DFT results

bare Pt(111), etch step NF3(g) → F (on 1 Pt) + NF2 (on 1 Pt) (NF3 breaking its N-F bond), 1.07 nm² cell by r2SCAN+rVV10 (remark: not checked against measurements; its electronic state is in doubt) → ΔE‡ relative to the adsorbed state 0.26 eV, ΔE_TS (relative to the separated reactants) -0.07 eV, transition-state energy relative to the final state, E_TS − E_FS 1.53 eV, overall energy barrier (largest energy rise from any state to any later state) 0.26 eV
polar orthorhombic (Pca21) Hf0.5Zr0.5O2 with uncompensated vacancies on 4.69% of the O sites, stress-free, one quasi-random Hf16Zr16O61 cell, single domain, axis 1 the long one and 3 along the polarization as counted from fluorite by DFT-PBEsol (remark: not checked against measurements) → e33 piezoelectric coefficient -1.93 C/m2, e31 piezoelectric coefficient -1.25 C/m2, e32 piezoelectric coefficient -1.47 C/m2, e15 piezoelectric coefficient -0.19 C/m2, e24 piezoelectric coefficient 0.72 C/m2
Zn and Sn co-doped wurtzite GaN (16.7% and 16.7% of cation sites, respectively), zero stress, single Ga32Zn8Sn8N48 SQS, monodomain state by r2SCAN+rVV10 → piezoelectric tensor component e33 at fixed internal coordinates -0.83 C/m2, internal-strain term of e33 1.78 C/m2, unrelaxed-ion elastic constant C33 423 GPa
wurtzite ZnO, N(O) defect, charge +2, spin 1/2, about Cs symmetry, nucleus: Zn with 3 O at 1.95 to 1.96 Å and 1 N at 2.13 Å, 2.13 Å from the atom with the most spin, mean of 2 alike by DD-PBE0 on HSE06 geometries (remark: this charge is never the stable one; the isotropic part lacks core polarization) → ⁶⁷Zn Fermi contact parameter a 23.3 MHz, axial component (A∥ − A_iso)/2 of the ⁶⁷Zn hyperfine tensor 4.64 MHz
ZrSi2 in Cmcm, no. 63, B(i) defect by RPBE (remark: not checked against measurements) → defect formation energy relative to the lowest-energy B site at the Zr-rich limit where a native defect becomes spontaneous 2.87 eV, defect formation energy relative to the lowest-energy B site at the Si-rich limit where a native defect becomes spontaneous 1.39 eV, relative formation energy of B (most stable site = 0) at chemical potentials midway between the two limits 2.13 eV
one Ir atom on free-standing monolayer 1H-MoS2 with two S vacancies, one in each face and as close as they can be, at 2% biaxial tension, where it lands, in a periodic sheet of 79 atoms by r2SCAN+rVV10 → ε_HOMO relative to E_vac on the atom's side -5.63 eV, LUMO energy relative to the vacuum level on the atom's side -4.94 eV
gas-phase reaction V(NH2)4 → V(NH2)3 + NH2 by a collision-limit estimate on CCSD(T)//PBE0-D3(BJ) (remark: not checked against measurements; a large T1 diagnostic) → upper-limit estimate of log10(k_∞ / s⁻¹) at T = 200 °C -17.1, upper-limit estimate of log10(k_∞ / s⁻¹) at T = 300 °C -10.8, upper-limit estimate of log10(k_∞ / s⁻¹) at T = 400 °C -6.3
the Σ51 (551)[1-10] symmetric tilt grain boundary in rock-salt HfN by DFT-r2SCAN (remark: a lower structure may exist) → nearest-neighbor Hf-Hf distance (shortest) 2.90 angstrom, min. Hf-N interatomic distance, d_min 2.10 angstrom, nearest-neighbor N-N distance (shortest) 3.00 angstrom
amorphous SiO2 (1.4 free OH per nm²), ligand transfer O* + PCl3 → O-PCl2* + Cl*, which hands Cl to a top Si atom (originally bonded to 4 O), cell area 1.45 nm² by r2SCAN+rVV10 (remark: one patch of a glass that a learned potential made; the site is in a strained three-membered ring; the surface is metastable, as it has a lower form) → r(Cl-Si) at the TS, bond formed 2.28 angstrom, r(P-O) at the TS, bond formed 2.15 angstrom, P-Cl separation at the saddle point (bond broken in the reaction) 2.24 angstrom, lower bound on the magnitude of the transition-state imaginary frequency 174 cm-1
0.5 ML O(3-fold hollow)/Mo(110)-(2×1), surface Mo atom (bonded to 2 O and 10 Mo, and to F of the adsorbate; 1.1 Å below the adsorbate-free surface's top heavy atom) beside adsorbed atomic F, adsorbed at an areal density of 0.89/nm² by RPBE ΔSCF on r2SCAN+rVV10 geometries (remark: its lab check passed, but had no case like this) → Mo 3d5/2 binding energy (referenced to the Fermi level, calibrated to one measured line) 228.35 eV, Mo 3d5/2 core-level shift with respect to the substrate line 0.45 eV
first intermediate in the aqueous cleavage of the Si-O bond of SiF3-OSiH3 (a cluster model of SiO2) by HF with H3O⁺, 3 further explicit waters, etchant at 1 mol/L, its parts already together, associative path; at this point: adduct by B3LYP-D4/C-PCM → interatomic distance r(Si-O) for the bond to the departing group 1.673 angstrom
monolayer of MoS2, one impact of a neutral 50 eV Ar atom, incident along the normal, aimed at a point 0.1 Å from the highest atom, which is S, on a line that passes 0.10 Å from S at the top and 1.73 Å from Mo 1.6 Å below the top, slab at 0 K, at the moment of the greatest force on the projectile by DFT-r2SCAN (remark: not checked against measurements; one trajectory, not a mean) → potential energy V (zero for the slab at rest with the projectile far away) 23.50 eV
NbIr in P4/mmm, no. 123 by RPBE (remark: the lattice has imaginary phonons at 295 K in one or more functionals) → a-axis length 2.8877 angstrom, c 3.9049 angstrom; vs experiment: a = 2.848, c = 3.863 Å (diffraction)
free-standing 1T-ZrS2 monolayer with Se at the S site by DFT-HSE06 (remark: not checked against measurements) → E_f (q = 0) vs. solid Se and α-S 0.30 eV
the aqueous oxidation of the Ge-H bond of GeH(GeH3)2-H (a cluster model of germanium) by HO2⁻, 4 further explicit waters, etchant at 1 mol/L, one-step oxidation by B3LYP-D4/C-PCM (remark: this method missed its lab check; B3LYP-D4 and ωB97M-V disagree, so the saddle may be misplaced; ωB97M-V's barriers for Ge and SiGe are far above those from measured etch rates) → Gibbs free energy increase at 25 °C between the two points that define the ωB97M-V barrier 98.5 kJ mol⁻¹
H-terminated Si(110), reaction SiHCl(g) + H* → SiH2Cl* (insertion in a surface bond) at a surface Si atom, surface supercell of 1.25 nm² by transition-state theory on ωB97M-V//r2SCAN+rVV10 (remark: not checked against measurements) → log10 of the rate coefficient in s⁻¹ for crossing the barrier out of the adsorbed state at 800 °C 11.3, log10 of the rate coefficient in s⁻¹ for crossing the barrier out of the adsorbed state at 1000 °C 11.5
(010)-oriented freestanding β-Ga2O3 (C2/m) film 10 cation layers thick, indexing cell: 12.2 × 3.0 × 5.8 Å, surface substitution: O → 2 F, count on each face: 2 per 69 Å² cell by r2SCAN+rVV10 (remark: not checked against measurements) → mean cation–F bond length for 2-coordinate F on the lower-vacuum-level side 1.98 angstrom, mean Bader charge on F atoms coordinated by 2 cations on the lower-vacuum-level face -0.75 e, mean cation–O bond length for 2-coordinate O on the lower-vacuum-level side 1.80 angstrom, mean Bader charge on O atoms coordinated by 2 cations on the lower-vacuum-level face -1.20 e, mean cation–O bond length for 3-coordinate O on the lower-vacuum-level side 1.96 angstrom, mean Bader charge on O atoms coordinated by 3 cations on the lower-vacuum-level face -1.25 e
Gd-substituted wurtzite Al0.67Sc0.33N (4.17% cation-site substitution), stress-free, one Al30Sc16Gd2N48 SQS, most favourable unconstrained ferroelectric reversal path identified in a cell of 48 f.u. by HSE06 on r2SCAN+rVV10 geometries (remark: 4f levels left out) → computed E_g (at the transition state) 3.69 eV
gas-phase dissociative ionization e⁻ + Hf(NMe2)2(OH)2 → Hf(NMe2)(OH)2⁺ + NMe2 + 2 e⁻ by PBE0-D3(BJ)//ωB97X-D3(BJ) (remark: not checked against measurements) → thermodynamic threshold energy at 0 K 9.77 eV
gas-phase dissociation GaH(OMe) → GaH + OCH3 by ωB97M-V//ωB97X-D3(BJ) (remark: not checked against measurements) → bond dissociation energy at 0 K 2.21 eV
extra Al atom adsorbed on the terminating Al/Ru layer of CsCl-type RuAl(211), unreconstructed surface by PBEsol + transition-state theory with an assumed prefactor (remark: the same calculation in r2SCAN missed its lab check on pure metals' adatoms; no saddle was resolved above the path's highest minimum; the saddle point is unconfirmed; this ideal face wouldn't be stable in equilibrium; uses lower magnetic states in which it wasn't relaxed) → base-10 logarithm of the defect diffusion coefficient (cm²/s) parallel to [01-1] at 300 °C -17.6
surface reaction BHOCH(CH2N(CH3)2)(CH3)(ads) → dmap(ads) + BH(ads) on Cu(111), dmap: 1-dimethylamino-2-propoxide by RPBE//rev-vdW-DF2 → reaction barrier measured from the adsorbed reactant 1.80 eV
step in which adsorbed H2O and adsorbed Cl react to give adsorbed HCl and adsorbed OH on Ir(111) by harmonic transition-state theory on optB88-vdW//rev-vdW-DF2 (remark: the same calculation in rev-vdW-DF2 missed its lab check on barriers) → log10 of the forward reaction rate per site in s⁻¹ at unit coverages and 200 °C -0.7, log10 of the forward reaction rate per site in s⁻¹ at unit coverages and 300 °C 1.8, log10 of the forward reaction rate per site in s⁻¹ at unit coverages and 400 °C 3.5, log10 of the reverse rate constant in s⁻¹ at 300 °C, per site at unit coverages 12.2
BaTiO3 (perovskite, 8 f.u. cell, 1 Zr in place of Ti), unstressed R3m structure, pseudo-cubic axes ordered a ≤ b ≤ c by DFT-PBEsol (remark: not checked against measurements; includes local shifts around the defects) → site-averaged Ti polar displacement δ_a 0.106 angstrom, site-averaged Ti polar displacement δ_b 0.106 angstrom, average polar displacement of Ti along c 0.106 angstrom